Computed values

Pb1 S1 Se1 Sn1 (P4/mmm) | GGA-PBE | volume per atom: 28 Å^3/atom
Co5 Ge4 Ni3 (Pmm2) | SevenNet-l3i5 (machine-learned potential) (remark: doubtful: it relaxed to a cell whose proportions differ from the given one's by over 8%) | volume per atom: 12 Å^3/atom
Al1 N1 (P6_3/mmc) | PET-OMat-S+D3(BJ) (machine-learned potential) | volume per atom: 8 Å^3/atom [experiment: Al1 N1 (P63mc): volume 10.43 Å³/atom (diffraction)]
Fe1 Pd1 (R-3m) | r²SCAN | volume per atom: 14 Å^3/atom
Pd2Ag3 (P4/mmm) | PET-OMat-S (machine-learned potential) | volume per atom: 17 Å^3/atom
C54 TiSi2, +2.4% biaxial strain in the (001) plane | MACE-MPA-0 (machine-learned potential) | volume per atom: 15 Å^3/atom [experiment: unstrained TiSi2 (Fddd): volume 14.14 Å³/atom (diffraction)]
GdPtHgMg (F-43m), at 3 GPa | MACE-MPA-0 (machine-learned potential) | volume per atom: 21 Å^3/atom
Fe3 Ni4 Pt1 (R-3m), +2.25% biaxial strain in the (0001) plane | GGA-PBEsol | volume per atom: 12 Å^3/atom
FeB-type HfSi | PET-MAD-S 1.6 (machine-learned potential) | volume per atom: 17 Å^3/atom [experiment: volume 16.97 Å³/atom (diffraction)]
V5B2Si (I4/mcm), +2% uniaxial strain along [110] | MACE-MPA-0 (machine-learned potential) | volume per atom: 11 Å^3/atom [experiment: unstrained V5B2Si (I4/mcm): volume 11.38 Å³/atom (diffraction)]
Rb2GeS3 (C2/m), -0.5% biaxial strain in the (100) plane | MACE-MPA-0+D3(BJ) (machine-learned potential) | volume per atom: 30 Å^3/atom [experiment: unstrained Rb2GeS3 (C2/m): volume 30.40 Å³/atom (296 K, diffraction)]
Cu3 O4 Zn1 (Pmm2) | vdW-DF-cx | volume per atom: 11 Å^3/atom
Ag1 Mo1 (Cmmm) | GGA-PBEsol | volume per atom: 16 Å^3/atom
half-Heusler TiFeSb | AM05 | volume per atom: 17 Å^3/atom
WC-type MoN (P-6m2) | GGA-PBE | volume per atom: 10 Å^3/atom [experiment: MoN (P63mc): volume 10.01 Å³/atom (diffraction)]
NbSi4C5 (I-4m2), +1% uniaxial strain along [001] | GGA-PBE | volume per atom: 11 Å^3/atom